Volume: theory against experiment

### CuAs7PS7Br (P21/c)
| source | value | notes |
|---|---|---|
| r2SCAN+rVV10 | 25.92 Å³/atom | calculated |
| lab | 25.70 Å³/atom | 123 K, diffraction |

### Cs8Ga5H15 (Fd-3)
| source | value | notes |
|---|---|---|
| r2SCAN meta-GGA | 22.99 Å³/atom | calculated |
| lab | 23.18 Å³/atom | 298 K, diffraction |

### Cs2Mn(SO4)F3 (P21/c)
| source | value | notes |
|---|---|---|
| r2SCAN+U | 18.15 Å³/atom | calculated |
| lab | 17.89 Å³/atom | diffraction |

### C5H5ClN4 (Cmce)
| source | value | notes |
|---|---|---|
| r2SCAN+rVV10 | 10.95 Å³/atom | calculated |
| lab | 11.48 Å³/atom | 298 K, diffraction |

### Cs3Sb2Br9 (P-3m1)
| source | value | notes |
|---|---|---|
| PBE0 | 40.12 Å³/atom | calculated |
| GGA-PBE | 40.91 Å³/atom | calculated |
| DFT-LDA | 33.94 Å³/atom | calculated |
| lab | 37.80 Å³/atom | diffraction |

### C7H7N3O2 (Pc)
| source | value | notes |
|---|---|---|
| r2SCAN+rVV10 | 9.06 Å³/atom | calculated |
| lab | 9.57 Å³/atom | 120 K, diffraction |

### Pr5Ni6In11 (Cmmm)
| source | value | notes |
|---|---|---|
| GGA-PBE | 21.89 Å³/atom | calculated |
| r2SCAN meta-GGA | 21.51 Å³/atom | calculated |
| lab | 21.25 Å³/atom | diffraction |

### C4H9CdCl3N2O (P21/c)
| source | value | notes |
|---|---|---|
| r2SCAN+rVV10 | 11.92 Å³/atom | calculated |
| lab | 12.58 Å³/atom | 293 K, diffraction |

### Remeika phase Sm3Rh4Sn13
| source | value | notes |
|---|---|---|
| r2SCAN meta-GGA | 22.91 Å³/atom | calculated |
| lab | 22.51 Å³/atom | diffraction |

### K2TeBr6 (P21/c)
| source | value | notes |
|---|---|---|
| GGA-PBE | 37.55 Å³/atom | calculated |
| lab | 33.61 Å³/atom | diffraction |

### Ce3Pd20Ge6 (Fm-3m)
| source | value | notes |
|---|---|---|
| r2SCAN meta-GGA | 16.8 Å³/atom | calculated |
| lab | 16.62 Å³/atom | diffraction |

### C12H12Cl4N2O2Pu (P-1)
| source | value | notes |
|---|---|---|
| r2SCAN+rVV10 | 12.19 Å³/atom | calculated |
| lab | 12.38 Å³/atom | 100 K, diffraction |

### Ca(VO)2(PO4)2·4H2O (P1)
| source | value | notes |
|---|---|---|
| r2SCAN+U | 9.37 Å³/atom | calculated |
| lab | 9.40 Å³/atom | diffraction |
| lab | 9.39 Å³/atom | diffraction |

### C9H10N2S (P-1)
| source | value | notes |
|---|---|---|
| r2SCAN+rVV10 | 9.08 Å³/atom | calculated |
| lab | 9.84 Å³/atom | 293 K, diffraction |

### Li8Pb3 (R-3m)
| source | value | notes |
|---|---|---|
| r2SCAN+rVV10 | 18.64 Å³/atom | calculated |
| r2SCAN meta-GGA | 18.89 Å³/atom | calculated |
| GGA-PBE | 19.19 Å³/atom | calculated |
| lab | 19.03 Å³/atom | diffraction |
| lab | 19.03 Å³/atom | diffraction |

### C4H7NO5 (P212121)
| source | value | notes |
|---|---|---|
| r2SCAN+rVV10 | 7.98 Å³/atom | calculated |
| lab | 8.44 Å³/atom | 293 K, diffraction |